{"compound": "SnSi₅C₆", "space_group": "P3m1, No. 156", "system": "phosphorus-on-carbon substitution (P_C) (site 6 of 6), 5.56% P-doped", "method": "WC", "calculated maximum bandgap in the neighbourhood of the Fermi energy [eV]": 0.901, "calculated HOMO-LUMO energy gap ΔEHL [eV]": 0.000}
{"compound": "ordered Sn₀.₅Si₀.₅O₂", "space_group": "Cmmm, No. 65", "method": "PBE0+D3(BJ)", "calculated maximum bandgap in the neighbourhood of the Fermi energy [eV]": 4.784, "calculated HOMO-LUMO energy gap ΔEHL [eV]": 4.784}
{"compound": "Ge₂SiN₄", "space_group": "I-42d, No. 122", "system": "neutral germanium-on-silicon antisite defect (Ge_Si), supercell size: 28 atoms", "method": "vdW-DF-C09", "calculated maximum bandgap in the neighbourhood of the Fermi energy [eV]": 2.512, "calculated HOMO-LUMO energy gap ΔEHL [eV]": 2.512}
{"compound": "MoSeS", "space_group": "P-3m1, No. 164", "system": "tellurium-on-selenium substitution (Te_Se) (site 2 of 2), substitution level 1/12", "method": "PBE0@PBE", "calculated maximum bandgap in the neighbourhood of the Fermi energy [eV]": 1.656, "calculated HOMO-LUMO energy gap ΔEHL [eV]": 1.656, "experimental value": "MoSeS (P3m1): band gap 1.96 eV (film, 1 layer, 13 K, scanning tunnelling spectroscopy)"}
{"compound": "orthorhombic SnS", "space_group": "Pnma, No. 62", "method": "HSE06@PBE", "calculated maximum bandgap in the neighbourhood of the Fermi energy [eV]": 1.345, "calculated HOMO-LUMO energy gap ΔEHL [eV]": 1.345, "experimental value": "band gap 1.08 eV (orthorhombic, single crystal, 300 K, indirect, optical absorption)"}
{"compound": "monoclinic HfO₂", "system": "zirconium-on-hafnium substitution (Zr_Hf), substitution level 1/8", "method": "HSE06@PBE", "calculated maximum bandgap in the neighbourhood of the Fermi energy [eV]": 5.837, "calculated HOMO-LUMO energy gap ΔEHL [eV]": 5.837, "experimental value": "undoped HfO2 (monoclinic, P21/c): band gap 5.8 eV"}
{"compound": "LaH2F", "space_group": "P6/mmm", "system": "neutral La vacancy, 32-atom cell", "method": "RPBE", "calculated maximum bandgap in the neighbourhood of the Fermi energy [eV]": 2.358, "calculated HOMO-LUMO energy gap ΔEHL [eV]": 0.000}
{"compound": "KSn₂Cl₅", "space_group": "I4/mcm, No. 140", "system": "indium-on-tin substitution (In_Sn), 12.5% In-doped", "method": "hybrid DFT (HSE06)", "calculated maximum bandgap in the neighbourhood of the Fermi energy [eV]": 1.490, "calculated HOMO-LUMO energy gap ΔEHL [eV]": 1.308, "total magnetic moment per cell [μB]": 1, "maximum local spin moment [μB]": 0.271}